Ba2BiNbO6 in No. 123, under 4 GPa pressure; GGA-PBEsol; unit-cell edge length a: 4.240 angstrom; lattice parameter c: 8.457 angstrom; ρ_calc: 7.345 g/cc; nearest-neighbor distance averaged over all atoms: 2.229 angstrom; minimum first-shell distance around Ba: 2.981 angstrom; first-shell Ba bond distance (max.): 3.007 angstrom
InO4ScZn in No. 160; MACE-MPA-0+D3(BJ) (machine-learned potential); K_0: 139 GPa
insoluble anhydrite (anhydrous calcium sulfate), -2.4% (001) biaxial strain, out-of-plane dimension fixed; AM05; reciprocal of the direction-averaged inverse hole effective mass: 3.109 m_0
AlAsGaSb in No. 160, +2% (0001) biaxial strain, out-of-plane dimension fixed; PET-OMat-S (machine-learned potential); energy relative to the unstrained structure: 7.960 meV atom⁻¹; ⟨σ_∥⟩ (tension positive): 2.280 GPa
bismuth monotelluride (BiTe) in No. 225, +0.5% biaxial strain parallel to (110); PET-OMAD-S (machine-learned potential); volume: 32.6 Å³ per atom; vs observed: unstrained BiTe (Fm-3m): volume = 33.85 Å³/atom (diffraction)
GaAl2P3 in Cc, +3.6% biaxial strain in the (010) plane; HSE06@PBE; calculated E_g: 2.10 eV
K14MnNiO9 in P3; PBE+U; volume: 21.2 Å³ per atom
hexagonal cadmium(II) sulfide; r²SCAN; ρ_calc: 4.709 g/cc; nearest-neighbor distance averaged over all atoms: 2.547 angstrom; unit-cell edge length a: 4.168 angstrom; lattice parameter c: 6.774 angstrom; ⟨d⟩ from the S site to its 4 NNs: 2.548 angstrom; vs observed: density = 4.87 g/cm³, a = 4.137 Å (wurtzite, 300 K)
NbV in No. 65, -2.4% biaxial strain parallel to (010); GGA-PBE; density of states within about 0.2 eV of the Fermi energy: 1.474 states/eV per atom; mean Fermi speed: 4.265 10⁵ m/s; energy relative to the unstrained structure: 13.23 meV atom⁻¹; ⟨σ_∥⟩ (tension positive): -5.961 GPa
ordered AlSe0.5S0.5 in No. 160, -1.2% biaxial strain parallel to (0001); PET-OMAD-S+D3(BJ) (machine-learned potential); volume: 21.5 Å³ per atom
ZrW2 in Fd-3m, -3.6% biaxial strain in the (001) plane; PW91 (remark: without LO-TO splitting); maximum zone-center phonon frequency (no LO-TO splitting): 276 cm-1
CrCuFeNi in No. 99; optB86b-vdW; density of states within about 0.2 eV of the Fermi energy: 1.032 states/eV per atom; mean Fermi speed: 2.488 10⁵ m/s; spin polarization ratio near the Fermi energy: -22.47 %; max. atomic spin moment m_s: 2.278 μ_B